Calculated properties

When LaZn2Al2 intermetallic in #123 is calculated with DFT-PBEsol, the bulk modulus B0 is 82 GPa.

We ran hybrid DFT (HSE06) on SrBiBS4 in #12 (-2.4% (100) biaxial strain) and found that its calculated minimum vertical band gap is 2.545 eV.

We ran DFT-PBEsol on Hf6MoWCo4 in I4/mmm (on the lattice of Al6MoWCo4) (remark: without LO-TO splitting) and found that its top zone-centre optical mode is 304 cm-1.

We ran MS0 on cesium rubidium tin bromide (CsRbSn2Br6) in #155 and found that its CBM effective mass is 0.19 m_e.

We ran DFT (LDA) on CdI2-type silicon disulfide (under uniaxial strain of +1.5% in the [11-20] direction) and found that its calculated electronic band gap is 1.06 eV.

When zirconium nitride (Zr2N) in #141 is calculated with hybrid DFT (HSE06), the volume per atom is 16.2 Å³ per atom.

We ran DFT-PBEsol on CoNiHg2 in P4/mmm (remark: not the ground state; doubtful: it relaxed to a cell whose proportions differ from the given one's by over 8%) and found that its net magnetic moment μ is 0.24 μ_B/atom.

When ruthenium germanide (RuGe2) in #140 is calculated with hybrid DFT (HSE06), the formation energy per atom is -0.21 eV/atom.

We ran DFT-PBEsol on Al2NP in P3m1 and found that its lowest optical phonon frequency at Γ (imaginary shown as negative) is 74.62 cm-1.

When Sb3AlN3P in #156 is calculated with hybrid DFT (HSE06), the density of states within about 0.2 eV of the Fermi energy is 0.075 states/eV per atom.

When potassium thallium iodide (KTlI2) in #160 (under uniaxial strain of +1.5% in the [11-20] direction) is calculated with hybrid DFT (HSE06) (remark: without LO-TO splitting), the top zone-centre optical mode is 102 cm-1.

When Al8N5P3 in P3m1 is calculated with PET-OMat-S (machine-learned potential), the G_Hill is 53.95 GPa, the Young's modulus (Voigt–Reuss–Hill average) is 141.2 GPa, the c11 is 197.7 GPa, the c12 is 63.80 GPa, the c13 is 88.79 GPa and the c33 is 239.1 GPa.

We ran DFT-PBEsol on ScAu2Sb in I4/mmm and found that its volume per atom is 19.3 Å³ per atom.

When stannite CZGSe (under uniaxial strain of -2.4% in the [100] direction) is calculated with DFT-PBEsol, the volume per atom is 21.3 Å³ per atom. Experimentally, unstrained Cu2ZnGeSe4 (I-42m) has a volume of 21.73 Å³/atom (diffraction).

When barium silver tin sulfide (BaAg2SnS4) in #23 (under uniaxial strain of -2.4% in the [010] direction) is calculated with DFT (r2SCAN), the lowest optical phonon frequency at Γ (imaginary shown as negative) is 49.32 cm-1.

We ran DFT (r2SCAN) on yttrium hafnate pyrochlore and found that its static dielectric constant ε0 is 35.8.